Computed values

1. Mo2CuNiAl8 (space group P4/mmm, #123), biaxially strained by -3.6% in the (100) plane: PET-MAD-S 1.6 (machine-learned potential) strain energy 25.23 meV atom⁻¹, direction-averaged in-plane stress σ_ip (positive for tension) -6.717 GPa
2. B2 RuTi (space group Pm-3m, #221): DFT-PBEsol atomic volume 14 Å^3/atom [experimental value: volume = 14.42 Å³/atom (diffraction)]
3. hexagonal tungstia (space group P6/mmm, #191), uniaxial [0001] strain of +1.6%, laterally clamped: HSE06@PBE calculated VBM–CBM gap 2.2 eV [experimental value: WO3 (hexagonal, P6/mmm): band gap = 2.74 eV (nanostructure, UV-vis diffuse reflectance)]
4. ZrSiC2 (space group R3m), +0.75% uniaxial strain along [0001]: DFT-r2SCAN total (electronic + ionic) dielectric constant 18
5. h-boron nitride: MS2 (remark: doubtful: it includes the strain energy of another functional's geometry) ΔH_f -1.3 eV per atom [experimental value: formation enthalpy = -254.4 kJ/mol (hexagonal, 298 K)]
6. TaNb2CN2 (space group P3m1, #156): MACE-MPA-0 (machine-learned potential) atomic volume 11 Å^3/atom
7. RhFeCoSi (space group F-43m, #216): MACE-MPA-0 (machine-learned potential) polycrystalline longitudinal sound velocity 6.133 km s⁻¹, transverse sound velocity v_t of the polycrystalline aggregate 2.742 km s⁻¹, Debye temperature derived from elastic moduli 399.6 K
8. Mg2GeHgO4 (space group R3m, #160): LAK DOS within ~0.2 eV of E_F 0.161 states/eV per atom